{"compound": "rucklidgeite (Bi2PbTe4)", "method": "rev-vdW-DF2", "volume [Å³ per atom]": 34.8}
{"compound": "In2Al3GaSb2As4", "space_group": "C2", "method": "r2SCAN", "volume [Å³ per atom]": 26.7}
{"compound": "Li3Mg2", "space_group": "C2/m", "method": "MACE-MPA-0 (machine-learned potential)", "volume [Å³ per atom]": 20.8}
{"compound": "rhombohedral Fe2S3", "space_group": "R-3c", "method": "PET-MAD-S 1.6 (machine-learned potential)", "volume [Å³ per atom]": 13.5}
{"compound": "tetragonal perovskite RuSrO3", "space_group": "I4/mcm", "method": "PBEsol", "volume [Å³ per atom]": 11.9, "experiment": "RuSrO3 (Pnma): volume = 12.08 Å³/atom (diffraction)"}
{"compound": "cubic NbO", "space_group": "Pm-3m", "method": "SevenNet-0 (machine-learned potential)", "volume [Å³ per atom]": 12.9, "experiment": "volume = 12.44 Å³/atom (diffraction)"}
{"compound": "monoclinic BiSnSbTe4", "space_group": "C2/m", "method": "rVV10", "volume [Å³ per atom]": 34.8}
{"compound": "monoclinic ZrO2", "space_group": "P2_1/c", "method": "MACE-MPA-0 (machine-learned potential)", "volume [Å³ per atom]": 12.3, "experiment": "volume = 11.72 Å³/atom (diffraction)"}
{"compound": "MnP-type NiSi", "space_group": "Pnma", "method": "PBE", "volume [Å³ per atom]": 12.3, "experiment": "volume = 12.10 Å³/atom (diffraction)"}
{"compound": "tetragonal GaInCdSe4", "space_group": "I-4", "method": "PBEsol", "volume [Å³ per atom]": 26.4}
{"compound": "rock-salt InP", "method": "PET-OMAD-S (machine-learned potential)", "volume [Å³ per atom]": 20.4, "experiment": "InP (F-43m): volume = 25.41 Å³/atom (diffraction)"}
{"compound": "orthorhombic ordered In0.75Al0.25Sb0.125As0.875", "space_group": "Amm2", "method": "AM05", "volume [Å³ per atom]": 28.0}
{"compound": "MnP-type PtGe", "space_group": "Pnma", "method": "PBEsol", "volume [Å³ per atom]": 16.2, "experiment": "volume = 16.08 Å³/atom (diffraction)"}
{"compound": "trigonal Sc3GaIn2N6", "space_group": "P31m", "method": "PBE", "volume [Å³ per atom]": 14.4}
{"compound": "cubic HfOS", "space_group": "P2_13", "method": "MACE-MPA-0+D3(BJ) (machine-learned potential)", "volume [Å³ per atom]": 14.9}
{"compound": "trigonal AlGaInSb3", "space_group": "P3m1", "method": "PET-OMAD-S+D3(BJ) (machine-learned potential)", "volume [Å³ per atom]": 29.6}
{"compound": "tetragonal Ga3In3LaLi", "space_group": "P-4m2", "method": "PET-OMat-S (machine-learned potential)", "volume [Å³ per atom]": 22.9}
{"compound": "orthorhombic CoFe2Mn", "space_group": "Cmmm", "method": "PBEsol", "volume [Å³ per atom]": 10.9}
{"compound": "orthorhombic NiCo5Fe6", "space_group": "Cmmm", "method": "EAM (force field)", "volume [Å³ per atom]": 11.4}
{"compound": "Pd4Co2Si3", "space_group": "Amm2", "method": "PBEsol", "volume [Å³ per atom]": 12.8}
{"compound": "triclinic Ga3ScO6", "space_group": "P1", "method": "SevenNet-0 (machine-learned potential)", "volume [Å³ per atom]": 11.0}
{"compound": "rock-salt CaTe", "space_group": "Fm-3m", "method": "PBEsol", "volume [Å³ per atom]": 31.2, "experiment": "volume = 31.93 Å³/atom (diffraction)"}
{"compound": "monoclinic ordered In0.75Al0.25P", "space_group": "Cm", "method": "GFN1-xTB (tight binding)", "volume [Å³ per atom]": 25.1}
{"compound": "Ag2Au3Bi", "space_group": "R32", "method": "LDA", "remark": "doubtful: it relaxed to a cell whose proportions differ from the given one's by over 8%", "volume [Å³ per atom]": 18.1}
{"compound": "tetragonal TiNbSr2O6", "space_group": "P4/mmm", "method": "MACE-MPA-0 (machine-learned potential)", "volume [Å³ per atom]": 13.0}
{"compound": "tetragonal AlPt", "space_group": "P4/mmm", "method": "MACE-MPA-0 (machine-learned potential)", "volume [Å³ per atom]": 14.7}
{"compound": "monoclinic PtNi4Ti4GeSi2", "space_group": "Pm", "method": "r2SCAN", "volume [Å³ per atom]": 13.6}
{"compound": "monoclinic VTiGe2Si2", "space_group": "C2", "method": "SevenNet-0 (machine-learned potential)", "volume [Å³ per atom]": 14.4}
{"compound": "chalcopyrite CuInS2", "space_group": "I-42d", "method": "r2SCAN", "volume [Å³ per atom]": 21.2, "experiment": "volume = 21.04 Å³/atom (diffraction)"}
{"compound": "orthorhombic CoRh", "space_group": "Amm2", "method": "MACE-MPA-0 (machine-learned potential)", "volume [Å³ per atom]": 12.9}
{"compound": "In4AlGaAs3Sb3", "space_group": "Cm", "method": "PBE", "volume [Å³ per atom]": 30.6}
{"compound": "orthorhombic ordered TaW0.5Mo0.5Si4", "space_group": "Cmm2", "method": "PET-OMat-S (machine-learned potential)", "volume [Å³ per atom]": 14.2}